DFT results

orthorhombic B3PAsSb (space group Imm2, #44), at 9 GPa; vdW-DF; volume 14.3 Å³ per atom
monoclinic AlAsSe3 (space group C2/m, #12); HSE06+D3(BJ); volume 24.7 Å³ per atom
TiRh7 (space group Fm-3m), +1% biaxial strain in the (001) plane; DFT (PBEsol); volume 13.7 Å³ per atom
orthorhombic CaMg5Ge2O2 (space group Imm2, #44); MACE-MPA-0 (machine-learned potential); volume 16.7 Å³ per atom
monoclinic La3YLu2Se3S3 (space group Cm, #8); PET-MAD-S 1.6 (machine-learned potential); volume 24.2 Å³ per atom
InSb-IV (space group Cmcm, #63), -1.2% uniaxial strain along [100]; hybrid DFT (HSE06); volume 27.8 Å³ per atom [experiment: unstrained InSb (F-43m): volume 33.85 Å³/atom (diffraction)]
Heusler VNi2Ga; PET-OMat-S (machine-learned potential); volume 12.1 Å³ per atom [experiment: volume 12.23 Å³/atom (diffraction)]
SnGeAs2 (space group Cm); MACE-MPA-0+D3(BJ) (machine-learned potential); volume 25.4 Å³ per atom
rhombohedral LiScTe2 (space group R-3m, #166); DFT-LDA; volume 24.0 Å³ per atom
tetragonal Hf3CN2 (space group I4/mmm, #139); DFT-LDA; volume 11.3 Å³ per atom
monoclinic Ba2Ag2Cd2S5 (space group C2/m, #12); HISS; volume 25.1 Å³ per atom
tetragonal MgMoAu2 (space group P4/mmm, #123); DFT (PBEsol); volume 16.3 Å³ per atom
rhombohedral RuPt2Al4 (space group R-3m, #166); hybrid DFT (HSE06); volume 15.0 Å³ per atom
tetragonal CsKRb2Li4Te4 (space group I4mm, #107); PET-OMat-S (machine-learned potential); volume 33.2 Å³ per atom
rhombohedral BeCd4S2Se3 (space group R3m, #160); PET-OMat-S (machine-learned potential); volume 25.9 Å³ per atom
rhombohedral K4AgCl5 (space group R-3m, #166); PBEsol0; volume 27.8 Å³ per atom